SeCl4 (selenium tetrachloride) (space group #15) by PBE0 (remark: it relaxed far from the starting structure) -> calculated least direct gap 4.87 eV
Rh2O3 (space group R-3c) by r2SCAN+rVV10 -> calculated least direct gap 1.21 eV [measured: Rh2O3 (III, Pbca): band gap = 1.2 eV]
Rb2CuVS4 (space group Fddd), on the r2SCAN+rVV10 structure by r2SCAN0 -> calculated least direct gap 3.47 eV
stannite-type copper zinc germanium selenide by B3LYP -> calculated least direct gap 0.91 eV [measured: Cu2ZnGeSe4 (I-4): band gap = 1.38 eV (powder, diffuse reflectance)]
scacchite (MnCl2) (space group R-3m) by PBE0 -> calculated least direct gap 6.06 eV
Li2In2SiS6 (space group Cc), on the r2SCAN structure by HSE06 -> calculated least direct gap 3.26 eV [measured: band gap = 3.61 eV (powder)]
HgIn2Se4 (space group I-4), on the r2SCAN+rVV10 structure by G0W0@r2SCAN -> calculated least direct gap 1.70 eV [measured: band gap = 1.58 eV (experimental column of Table 2)]
AsSeI (space group P21/c), on the r2SCAN+rVV10 structure by HSE06 (remark: it relaxed far from the starting structure) -> calculated least direct gap 2.12 eV
AgBiP2Se6 (space group R-3) by HSE06 -> calculated least direct gap 2.44 eV [measured: smallest direct gap = 1.67 eV (20 K, micro-thermoreflectance)]
Cd3Cs2Te4 (space group #72), geometry from r2SCAN plus rVV10 nonlocal correlation by an optimally tuned hybrid with spin-orbit coupling -> calculated least direct gap 2.78 eV [measured: band gap = 2.45 eV (single crystal, direct, undoped)]
skutterudite iridium triarsenide by B3LYP -> calculated least direct gap 0.80 eV
chalcopyrite copper indium telluride, geometry from r2SCAN plus rVV10 nonlocal correlation by CAM-B3LYP -> calculated least direct gap 3.28 eV [measured: band gap = 0.95 eV]
rock-salt RbCl (space group Fm-3m), on the r2SCAN+rVV10 structure by evGW0 -> calculated least direct gap 8.68 eV [measured: band gap = 8.2 eV (NaCl type)]
rock salt strontium telluride by r2SCAN0 -> calculated least direct gap 4.22 eV [measured: smallest direct gap = 3.6 eV (optical spectroscopy)]
zabuyelite (lithium carbonate) (space group #15) by HSE06+D3 -> calculated least direct gap 7.39 eV [measured: optical gap = 7.5 eV (roughly, between 7.1 and 7.6 eV by the onset's assumed shape, at 295 K, by reflection electron energy loss spectroscopy)]
Mg2Pb (magnesium plumbide) (space group #225), at the r2SCAN geometry by DD-r2SCANH -> calculated least direct gap 0.83 eV